Calculated properties

MoAs2 (molybdenum diarsenide) [Cmc21], under biaxial strain of +2% in the (001) plane / HSE06 / density of states within about 0.2 eV of the Fermi level 0.105 states/eV per atom
BaPdO3 [P63/mmc] / WC (remark: doubtful) / hole mass (harmonic mean over directions) 3.041 m_e
SnSe (tin selenide) [Pm-3m] / MS2 / density of states within about 0.2 eV of the Fermi level 0.515 states/eV per atom
Ca2Ni2Al [Immm] / PBEsol / volume 19 Å³/atom
C3H3BrO2 [Cmc21], at 1 GPa / r2SCAN+D3(BJ) / volume 11 Å³/atom; vs experiment: C3H3BrO2 (Cmc21) at ambient pressure: volume = 12.01 Å³/atom (100 K, diffraction)
InMnPd2 [Fm-3m], biaxially strained by +3% in the (001) plane, cell otherwise fixed / LDA (VWN) / density of states within about 0.2 eV of the Fermi level 0.516 states/eV per atom / mean Fermi velocity 6.592 10⁵ m/s / spin polarisation near the Fermi level -24.13 % / largest spin moment on one atom 3.925 μB; vs experiment: unstrained InMnPd2 (Fm-3m): ordered moment = 4.3 μB (for Mn, by neutron diffraction)
ordered LaCuAs0.75P0.25 [Imm2], under 6 GPa pressure / r2SCAN / lattice constant a 4.053 Å / lattice constant b 16.79 Å / lattice constant c 7.030 Å / density 7.397 g/cm³ / mean distance to the nearest neighbour 2.581 Å / shortest distance from P to its first shell of neighbours 2.277 Å
CoGa3Ge2Sc3 [P-62m], +1.5% strain along the [1-100] axis, no transverse cell relaxation / LDA / density of states within about 0.2 eV of the Fermi level 0.343 states/eV per atom
Cs2RbCrF6 [Fm-3m] / HSE06 / net magnetic moment 0.3 μB/atom
chalcopyrite LiInTe2 [I-42d] / PET-OMAD-S+D3(BJ) (machine-learned potential) / formation energy -0.5 eV/atom
Mg4La2PtLi [Amm2] / r2SCAN+SOC / density of states within about 0.2 eV of the Fermi level 0.554 states/eV per atom
RhSn2 [Cmce], [100] axis strained uniaxially by -1% / r2SCAN / lattice constant a 12.18 Å / lattice constant b 6.346 Å / lattice constant c 6.337 Å / density 9.227 g/cm³ / mean distance to the nearest neighbour 2.754 Å / shortest distance from Rh to its first shell of neighbours 2.743 Å; vs experiment: unstrained RhSn2 (CoGe2 type): density = 9.39 g/cm³ (low-temperature form)
MnO3Zn2 [P-3m1] / PBEsol / computed band gap 0.0 eV
FeB (iron monoboride) [P-6m2], [1-100] axis strained uniaxially by -0.75% / mBEEF / volume 8 Å³/atom; vs experiment: unstrained FeB (Pnma): volume = 8.23 Å³/atom (300 K, diffraction)
BInNa2O4 [I-4] / PBEsol / lowest optical phonon at the zone centre (negative if imaginary) 124.0 cm⁻¹ / mean electronic relative permittivity 3.351 / long-wavelength refractive index (mean over directions) 1.831 / birefringence (extraordinary less ordinary index) 0.039
InBN2 [P3m1] / PBEsol+SOC / mean electron effective mass 0.18 m_e
CuPdSc3 [P2/m] / HSE06 / formation energy -0.4 eV/atom
MgO5V2 [Cmcm] / PBEsol / net magnetic moment 0.2 μB/atom
V2Ir [I4/mmm] / r2SCAN / volume 13 Å³/atom
Ag3Pt [Pm-3m] / WC / mean Fermi velocity 8.245 10⁵ m/s
La4Pt3Zn [Pmm2] / vdW-DF-cx / density of states within about 0.2 eV of the Fermi level 0.815 states/eV per atom
CaMg2CdTe3Se [Cmcm] / r2SCAN / hole mass (harmonic mean over directions) 0.395 m_e / energy relative to the Immm order 1.724 meV/atom
LiSr2CuO4 [P4/mmm] / PBEsol / bulk modulus 102 GPa
CrNi [P4/mmm], cell parameters taken from CrPt / SCAN / density of states within about 0.4 eV of the Fermi level 1.160 states/eV per atom / spin polarisation near the Fermi level -8.76 % / largest spin moment on one atom 2.920 μB
BaO3Sb [Pm-3m], under 2 GPa pressure / PBEsol / density of states within about 0.2 eV of the Fermi level 0.145 states/eV per atom / shear modulus (Hill average) 76.62 GPa / Young's modulus (Hill average) 195.7 GPa / elastic constant C11 270.5 GPa / elastic constant C12 84.37 GPa / elastic constant C44 67.26 GPa
ordered Zr1.5Ti0.5CSn [P3m1], [11-20] axis strained uniaxially by +3.6% / HSE06 / volume 17 Å³/atom
Ir2NpSi2 [P4/nmm] / HSE06 (remark: not the ground state) / net magnetic moment 0.8 μB/atom
AlO7ScZn4 [P63/mmc] / PBEsol / volume 11 Å³/atom
Sr2CdZnO2Te2 [P3m1] / r2SCAN / elastic Debye temperature 242.7 K
GaMnRh2 [I4/mmm] / PBEsol+SOC / net magnetic moment 1.0 μB/atom
Mn2Ni6Pt [C2/m] / r2SCAN / formation energy -0.2 eV/atom
Al2BaHf2O8 [P-3] / PBEsol / lowest optical phonon at the zone centre (negative if imaginary) 53.63 cm⁻¹ / mean electronic relative permittivity 2.927 / long-wavelength refractive index (mean over directions) 1.711 / birefringence (extraordinary less ordinary index) 0.011